rSCAN run on ordered In0.4Al0.6P0.8Sb0.2 [#8] (remark: doubtful: it includes the strain energy of another functional's geometry) finished: ΔEf = -0.5 eV/atom
DFT-HSE06 run on CrMgRbCl6 [#149], spins ferromagnetic finished: calculated band gap = 4.2 eV
MACE-MPA-0+D3(BJ) (machine-learned potential) run on SnTiPb2O6 [#25] (remark: without LO-TO splitting) finished: highest optical phonon frequency at Γ = 694 1/cm
DFT (LDA) run on GaCo2Fe [#225], +1.6% biaxial strain in the (001) plane finished: net spin moment = 1.2 μ_B/atom [measured: unstrained GaCo2Fe (Fm-3m): saturation moment per atom 1.29 μB]
optPBE-vdW run on BiGaIn6 [#123], +3% biaxial strain in the (100) plane, other dimensions held finished: DOS within ~0.2 eV of EF = 0.482 states/eV per atom
DFT-r2SCAN run on ZrCo6P4 [P-6m2], +2.4% biaxial strain in the (10-10) plane finished: unit cell dimension c = 3.531 Å, crystallographic density Dx = 7.404 g cm⁻³, ⟨dNN⟩ = 2.233 Å, minimum distance from P to its nearest neighbors = 2.145 Å, longest P–X distance (X = first-shell neighbor) = 2.377 Å, strain along the (10-10) plane normal = -1.813 %
MACE-MPA-0 (machine-learned potential) run on TlSrO6I [#149] finished: min. optical phonon freq. at Γ (imag. as negative) = 58.91 1/cm
rev-vdW-DF2 run on ordered Sb2S1.5Te1.5 [#8] finished: ΔEf = -0.2 eV/atom
PBEsol+DMFT run on GaCr [#4] finished: highest long-lived on-site d-electron moment in the paramagnetic (PM) phase = 3.223 μ_B, max. instantaneous d moment = 3.560 μ_B
HSE06+D3 run on carbon dioxide phase III finished: crystallographic density Dx = 1.607 g cm⁻³, ⟨dNN⟩ = 1.162 Å, unit cell dimension c = 6.555 Å, shortest distance between carbon and a neighbouring atom = 1.162 Å [measured: CO2 (dry ice, Pa-3): density 1560 kg/m³]
r²SCAN+rVV10 run on ZnMnZr2 [#123], at 7.5 GPa finished: V/N = 16 Å^3/atom
DFT-r2SCAN run on SnAgY [#186], +2.4% biaxial strain in the (0001) plane finished: DOS within ~0.2 eV of EF = 0.146 states/eV per atom, E_strain = 15.14 meV per atom, mean in-plane normal stress in the tension-positive convention = 4.079 GPa
DFT-r2SCAN run on Ga7Ti [#225], -1% biaxial strain in the (001) plane finished: V/N = 16 Å^3/atom
DFT-r2SCAN run on epsilon-Fe3Ge finished: DOS within ~0.2 eV of EF = 0.537 states/eV per atom, spin polarization near EF = -14.16 %, largest local spin magnetic moment μ_spin = 2.483 μ_B [measured: ordered moment 2 μB (hexagonal kagome, Mn3Sn type, for Fe)]
PBE0 run on SnPb3S4 [#65], at 6 GPa (remark: doubtful: the run may have ended in a false, metastable or unconverged electronic or spin state) finished: calculated minimum direct band gap = 0.787 eV
MACE-MPA-0+D3(BJ) (machine-learned potential) run on SnMgP2O8 [#12] finished: ΔEf = -2.5 eV/atom